* BaNiSn (P213): DFT (PBEsol) density of states within about 0.4 eV of the Fermi level 0.436 states/eV per atom
* HfZrSn (P31m), Na substituting for Hf, 1 in 9: r²SCAN+D3(BJ)+SOC density of states within about 0.4 eV of the Fermi level 0.625 states/eV per atom
* MnNi3Zn2 (P-3m1): SOGGA density of states within about 0.4 eV of the Fermi level 0.556 states/eV per atom, spin polarisation near the Fermi level -17.80 %, largest spin moment on one atom 3.269 μB
* Pt₂Pd₈Sn (No. 2): r2SCAN meta-GGA density of states within about 0.4 eV of the Fermi level 1.112 states/eV per atom
* Y₄Au₃Zn (No. 123), Zn-site Sn, sublattice concentration 1/4: HSE06 hybrid DFT density of states within about 0.4 eV of the Fermi level 0.485 states/eV per atom
* Sn₆GeSi₅ (No. 6), Si-site Sb (site 3 of 5), sublattice concentration 1/10: HSE06 hybrid DFT density of states within about 0.4 eV of the Fermi level 0.134 states/eV per atom
* Ga₅N₄P (No. 160), neutral Ga self-interstitial, 30 atoms/cell: mTASK density of states within about 0.4 eV of the Fermi level 0.093 states/eV per atom
* LaPdGa₂Al₄ (No. 123), neutral Ga-on-Al antisite, 32 atoms/cell: r2SCAN meta-GGA density of states within about 0.4 eV of the Fermi level 0.222 states/eV per atom
* TiPtNi3Al5 (P1): r²SCAN+rVV10 density of states within about 0.4 eV of the Fermi level 0.448 states/eV per atom
* Sc₆ZrS₈ (No. 225), neutral S self-interstitial, 30 atoms/cell: r2SCAN meta-GGA density of states within about 0.4 eV of the Fermi level 0.433 states/eV per atom
* LaIrCoSi₂ (No. 119), neutral Si-on-Co antisite, 25 atoms/cell: r²SCAN+rVV10 density of states within about 0.4 eV of the Fermi level 0.476 states/eV per atom
* Ag₅Au₃Sn (No. 44): HSE06 hybrid DFT density of states within about 0.4 eV of the Fermi level 0.225 states/eV per atom, energy of mixing from Ag8Sn and Au8Sn in the I4/mmm structure -45.74 meV/atom
* Hf₃Ta₂S₃Se₇ (No. 156), Se-site Cl (site 4 of 7), sublattice concentration 1/21: r²SCAN+D3(BJ) density of states within about 0.4 eV of the Fermi level 0.351 states/eV per atom
* Zr₂PtPdGa₂ (No. 187): SG4 density of states within about 0.4 eV of the Fermi level 0.638 states/eV per atom
* V₈Ga₂C₃N₃ (No. 164), vanadium-site Ta (next to 3 N), 12.5% Ta-doped: optB88-vdW density of states within about 0.4 eV of the Fermi level 0.566 states/eV per atom
* rock-salt InSb (Fm-3m): r2SCAN meta-GGA density of states within about 0.4 eV of the Fermi level 0.558 states/eV per atom
* ordered Sn₀.₅Ge₀.₅ (No. 8), neutral Li interstitial, 36 atoms/cell: SG4 density of states within about 0.4 eV of the Fermi level 0.163 states/eV per atom
* Sc2PdCu (Fm-3m), neutral Sc vacancy, 32-atom cell: rev-vdW-DF2 density of states within about 0.4 eV of the Fermi level 0.743 states/eV per atom
* Sc₅N₄ (No. 166), N-site P (site 1 of 2), 6.25% P-doped: DFT (PBEsol) density of states within about 0.4 eV of the Fermi level 0.303 states/eV per atom
* Pt₂CuAl (No. 123), Al-site Sn, sublattice concentration 1/8: DFT-LDA density of states within about 0.4 eV of the Fermi level 0.216 states/eV per atom
* SrLaRu2Si2 (P4mm): r²SCAN+SOC density of states within about 0.4 eV of the Fermi level 0.589 states/eV per atom
* BaSrPtGe (R3m), Ga substituting for Ge, 1 in 7: optB88-vdW density of states within about 0.4 eV of the Fermi level 0.798 states/eV per atom
* L12 Ni₃Al: WC density of states within about 0.4 eV of the Fermi level 0.940 states/eV per atom, spin polarisation near the Fermi level -24.66 %, largest spin moment on one atom 0.259 μB; vs measured: ordered moment = 0.075 μB (cubic Cu3Au type (L1_2), for Ni, magnetisation)
* MgAgSe₂O₆ (No. 12), neutral O self-interstitial, 30 atoms/cell: r2SCAN meta-GGA density of states within about 0.4 eV of the Fermi level 0.202 states/eV per atom